AuCu2Ag (P4/mmm) was studied in OFR2, where its volume equals 14 Å³/atom.
CsKCu2C4 (P4/mmm) was studied in SevenNet-0 (machine-learned potential), where its volume equals 26 Å³/atom.
Nb (Im-3m) (+0.8% biaxial strain in the (110) plane) was studied in GFN1-xTB (tight binding), where its volume equals 19 Å³/atom. As measured, unstrained Nb (Im-3m) has a volume of 18.07 Å³/atom (diffraction).
Na2LiBi3ZrS8 (C2/m) was studied in PET-OMat-S (machine-learned potential), where its volume equals 25 Å³/atom.
BaCaMg4P4 (Cmmm) was studied in PBEsol, where its volume equals 22 Å³/atom.
Within SCAN+rVV10, HfSi5N8 (I-4) (+3% biaxial strain in the (001) plane) is found to have a volume of 11 Å³/atom.
Yb3Ag2HgGe3 (Ima2) was studied in r2SCAN, where its volume equals 21 Å³/atom.
Mg2ZrMoN4 (P2/m) was studied in SevenNet-0 (machine-learned potential), where its volume equals 11 Å³/atom.
Within HSE06+D3(BJ), TaWSn2S8 (P3m1) is found to have a volume of 19 Å³/atom.
Within PBEsol, Ca2ZrTiO6 (P4/mmm) is found to have a volume of 13 Å³/atom.
W11Ru (Immm) was studied in PET-OMAD-S (machine-learned potential), where its volume equals 16 Å³/atom.
Within PBEsol, KInMo2O8 (P-3m1) is found to have a volume of 18 Å³/atom. Measurements on KInMo2O8 (Pnma) find a volume of 15.81 Å³/atom (diffraction).
UPdSb2 (P4/nmm) (+1% biaxial strain in the (001) plane) was studied in SevenNet-l3i5 (machine-learned potential), where its volume equals 23 Å³/atom.
Within PBEsol, L10 TiRh is found to have a volume of 14 Å³/atom. Experimentally, it has a volume of 14.60 Å³/atom (diffraction).
Within HSE06+D3, C9H7N5 (P-1) (at 3 GPa) is found to have a volume of 9 Å³/atom. Experiment gives C9H7N5 (P-1) at ambient pressure a volume of 10.68 Å³/atom (293 K, diffraction).
Within EAM (force field), Ti7Fe4Co2 (C2/m) is found to have a volume of 14 Å³/atom.